{"formula": "hedenbergite (CaFeSi2O6)", "xc": "BLYP", "lattice constant a [Å]": 10.118, "lattice constant b [Å]": 9.088, "lattice constant c [Å]": 5.318, "cell angle β [degrees]": 104.60, "measured": "a = 9.843, b = 9.007, c = 5.24 Å (1.4 K, powder neutron diffraction, on the paper's own axes)"}
{"formula": "zincblende gallium antimonide", "sg": "F-43m", "xc": "BLYP", "bulk modulus [GPa]": 36, "measured": "bulk modulus 56.14 GPa (298 K, isothermal)"}